We ran r2SCAN on the (11-20) surface plane of rhombohedral VCu3Te3S (R3m) (outermost layer Te (out of CuTe), subsurface Cu (out of CuTe) and CuVTeS, from the bulk band edges) and found that its ionisation energy is 4.40 eV.
When the (10-11) surface plane of trigonal MgCa2O3 (P-3m1) (outermost layer half a plane of Ca, subsurface O and Mg, from the bulk band edges) is calculated with HSE06, the ionisation energy is 4.39 eV.
When the (001) surface plane of monoclinic Al2Ag2Te3S (C2) (outermost layer Ag, subsurface Te, from the bulk band edges) is calculated with r2SCAN+rVV10, the ionisation energy is 5.41 eV.
We ran r2SCAN on the (100) surface plane of orthorhombic Al4La2O9 (Pbam) (outermost layer La (out of LaAlO2), subsurface AlO2 (out of LaAlO2) and 2 O, from the bulk band edges) and found that its ionisation energy is 3.06 eV.
When the (101) surface plane of tetragonal AlIn3Sb4 (I-42m) (outermost layer In, subsurface Sb, from the bulk band edges) is calculated with HSE06, the ionisation energy is 4.95 eV.
We ran r2SCAN on the (10-14) surface plane of rhombohedral TiSrO3 (R-3c) (outermost layer O, subsurface SrTiO, from the bulk band edges) and found that its ionisation energy is 6.45 eV. In the lab, TiSrO3 (cubic perovskite, Pm-3m) shows an ionisation energy of 7.5 eV ((001) face, photoelectron spectroscopy).
When the (010) surface plane of monoclinic V4FeMnO12 (C2) (outermost layer 2 O, subsurface FeV2, from the bulk band edges) is calculated with r2SCAN+U, the ionisation energy is 6.97 eV.
We ran HSE06 on the (100) surface plane of tetragonal Al2BiS4 (P4/nnc) (outermost layer 2 S, subsurface BiAl2, from the bulk band edges) and found that its ionisation energy is 7.17 eV.
We ran HSE06 on the (010) surface plane of orthorhombic BaS3 (P21212) (outermost layer half a plane of S, subsurface S, from the bulk band edges) and found that its ionisation energy is 6.26 eV.
We ran r2SCAN+U on the (11-1) surface plane of monoclinic WPO4F (C2/c) (outermost layer O, subsurface P, from the bulk band edges) and found that its ionisation energy is 9.47 eV.
When the (110) surface of PdTe2O5 (C2/c) (ending in Te (out of TeO2) over O, 2 O (out of TeO2) and Te, from the bulk band edges) is calculated with HSE06, the ionisation energy is 5.48 eV.
When the (010) surface plane of orthorhombic In5As3S3 (Pmm2) (outermost layer InAs, subsurface InS, from the bulk band edges) is calculated with r2SCAN+rVV10, the ionisation energy is 5.30 eV.